r2SCAN run on TiWC (No. 109) finished: crystallographic density Dx = 10.80 g/cm^3, mean nearest-neighbour distance = 2.064 angstrom, lattice parameter a = 6.260 angstrom, cell length c = 7.649 angstrom, mean W-site bond distance (CN = 3) = 2.122 angstrom
PBEsol run on Ga₂Al₃P₃As₂ (No. 44) finished: calculated lowest direct bandgap = 1.453 eV
r²SCAN+rVV10 run on SrAg₂Si₂ (No. 139) (remark: doubtful: it includes the strain energy of another functional's geometry) finished: E_form = -0.32 eV atom⁻¹
HSE06+BSE run on K₂RbBiF₆ (No. 146) finished: EB of the lowest-lying direct exciton = 2.076 eV, energy of the first bright exciton = 4.183 eV, n(589 nm) with excitonic effects = 1.614
PET-MAD-S 1.6 (machine-learned potential) run on La3CAs (Pm-3m) finished: E_form = -0.62 eV atom⁻¹
PET-OMAD-S (machine-learned potential) run on dolomite CaMgC₂O₆, +1.5% uniaxial strain along [0001] finished: average lattice thermal conductivity at 300 K = 5.785 W m-1 K-1, κph(300 K) perpendicular to the c axis = 5.974 W m-1 K-1, κL along the c axis at 300 K = 5.408 W m-1 K-1, average lattice thermal conductivity of the isotopically pure crystal at 300 K = 5.817 W m-1 K-1 [expt.: unstrained CaMgC2O6 (dolomite, R-3): thermal conductivity 5.5 W/(m K) (polycrystal, 298 K), thermal conductivity 4.7 W/(m K) (single crystal, in the basal plane, 298 K), thermal conductivity 4.3 W/(m K) (single crystal, along c, 298 K)]
PBEsol run on ZnZr₃ (No. 194), on the lattice of MgZr3 (remark: doubtful) finished: 300 K lattice-scattering resistivity in the basal plane = 146.9 μΩ cm, c-axis resistivity due to electron-phonon scattering at 300 K = 162.8 μΩ cm, λe-ph = 1.283, electron MFP at 300 K = 0.906 nm
r2SCAN run on YAsO₂S (No. 156) finished: volume = 15.8 Å³/atom
HSE06 run on MgAg₂SbS₄ (No. 121), on the lattice of MgCu2SbS4 finished: average DOS within approximately ±0.2 eV of the Fermi level = 0.301 states/eV per atom
MACE-MPA-0 (machine-learned potential) run on TaNb4 (R-3m) (remark: doubtful: it relaxed to a cell whose proportions differ from the given one's by over 8%) finished: bulk modulus K = 172 GPa
N12 run on PtNiSi (No. 156), +3.6% uniaxial strain along [1-100], other dimensions held finished: calculated Eg = 0.00 eV [expt.: unstrained PtNiSi (P-62m): band gap 0 eV (metallic, no gap)]
r2SCAN run on PbSi₃O₈ (No. 10) (remark: without LO-TO splitting) finished: highest-frequency Γ mode without LO–TO splitting = 925 cm^-1
PBEsol run on CsZnAs (No. 187) (remark: without LO-TO splitting) finished: highest-frequency Γ mode without LO–TO splitting = 233 cm^-1
PBEsol run on Ti₂Sn₂TeS₃Se₄ (No. 1) (remark: doubtful) finished: mh* (harmonic average over directions) = 0.596 m0
DD-RSH-CAM run on Cs₂AuAlH₆ (No. 8), on the lattice of Cs2AuGaH6 finished: calculated Eg = 5.77 eV
r2SCAN run on YVO4 (I41/amd), -1.5% biaxial strain in the (001) plane finished: lattice parameter a = 7.022 angstrom, cell length c = 6.340 angstrom, crystallographic density Dx = 4.331 g/cm^3, mean nearest-neighbour distance = 1.796 angstrom, smallest first-neighbour distance of yttrium = 2.262 angstrom, longest Y bond length in the first coordination shell = 2.448 angstrom [expt.: unstrained YVO4 (I41/amd): density 4.22 g/cm³ (298 K); unstrained YVO4 (zircon, I41/amd): a = 7.12, c = 6.29 Å]